Simulation summary

crystal & symmetry & system & theory & remark & result & experiment \\
\hline
Ir$_2$CuZn & P4mm & - & MACE-MPA-0 (machine-learned potential) & - & lowest Γ-point phonon frequency excluding acoustic modes (imaginary reported as negative) 105.6 1/cm & - \\
Cd3Te2Se & Cm & - & SCAN+rVV10 & doubtful: it includes the strain energy of another functional's geometry & formation energy per atom -0.50 eV per atom & - \\
Mo$_3$Ni & Pm-3n & - & DFT (PBEsol) & - & max. Γ phonon freq. (computed cell) 300.4 1/cm; VRH Poisson's ratio 0.313; longitudinal sound velocity v$_l$ (polycrystalline) 6.452 km/s; polycrystalline transverse sound velocity 3.369 km/s; Debye characteristic temperature from elastic data 464.6 K & - \\
Pb4ZnS3Se2 & I4mm & on the lattice of Pb4CdS3Se2 & hybrid DFT (HSE06) & - & calculated min. direct gap 1.493 eV & - \\
TeSe$_3$O$_8$ & Ama2 & -2% [010] uniaxial strain & r2SCAN+D3(BJ) & - & atomic volume 14.9 Å³ per atom & - \\
cubic AlAs & - & (111)-plane biaxial strain: +1% & hybrid DFT (HSE06) & - & calculated E$_g$ 2.16 eV & unstrained AlAs (F-43m): band gap 2.2 eV (0 K) \\
Ta$_4$MoPd & P4/mmm & - & MACE-MPA-0 (machine-learned potential) & - & incompressibility 226 GPa & - \\
Mg$_3$BN$_3$ & P4/mmm & -1% [001] uniaxial strain & vdW-DF3-opt1 & - & atomic volume 10.6 Å³ per atom & unstrained Mg3BN3 (P63/mmc): volume 12.46 Å³/atom (diffraction) \\
CdO & R3m & - & PBE0 & - & calculated E$_g$ 1.74 eV & CdO (Fm-3m): band gap 0.8 eV \\
GaAl$_2$NP$_2$ & Imm2 & - & r2SCAN+D3(BJ) & - & calculated min. direct gap 1.018 eV & - \\
SrPdCl$_6$ & R-3m & - & DFT (r2SCAN) & - & formation energy per atom -1.36 eV per atom & - \\
GaBAsSb & Cc & - & HISS & - & electron effective mass 0.25 m_0 & - \\
MoAu5 & Cmmm & - & EAM (force field) & not the ground state; without LO-TO splitting & highest-frequency Γ mode without LO–TO splitting 143 1/cm & - \\
Mo$_4$ZnC$_2$P & P-6m2 & - & DFT (r2SCAN) & - & formation energy per atom -0.15 eV per atom & - \\
Al$_3$PAs$_2$ & P3m1 & at 1.5 gigapascals & HSE06+BSE & - & refractive index at 589 nm including excitonic effects 3.243 & - \\
ScZrIr$_2$ & Fm-3m & - & DFT (PBEsol) & doubtful: the cell is unstable against strain in DFT & second-order elastic constant C$_{11}$ 147.8 GPa; second-order elastic constant C$_{12}$ 216.0 GPa; second-order elastic constant C$_{44}$ 77.01 GPa & - \\
paramontroseite VO$_2$ & - & (010)-plane biaxial strain: +2.4% & hybrid DFT (HSE06) & - & maximum local spin moment 0.894 μ_B; strain energy E$_s$ 10.62 meV atom⁻¹; avg. in-plane stress (+ = tension) 6.569 GPa & - \\
Pd$_7$Ir & Fm-3m & - & optB86b-vdW+SOC & - & calculated E$_g$ 0.00 eV & - \\
Ti$_6$HfAl & P-6m2 & (0001)-plane biaxial strain: +0.5% & r2SCAN+SOC & - & atomic volume 17.8 Å³ per atom & - \\
Cd2Al2Se5 & P-3m1 & - & HSE06+D3 & - & calculated density 5.056 g/cc; mean NN distance 2.490 Å; lattice parameter a 3.945 Å; lattice parameter c 16.42 Å; mean Cd-site bond distance (CN = 6) 2.777 Å & - \\
Mg2HfTiN4 & P2/m & - & LDA (VWN) & - & hole effective mass (harmonic mean over directions) 0.411 m_0 & - \\
NaKSeO$_4$ & I-4 & - & DD-r2SCANH & - & calculated min. direct gap 9.217 eV & - \\
YRuSi & P4/nmm & - & vdW-DF-cx & - & atomic volume 18.8 Å³ per atom & - \\
VCuPd$_2$ & F222 & - & DFT (PBEsol) & - & magnetization M 0.25 μ_B/atom & - \\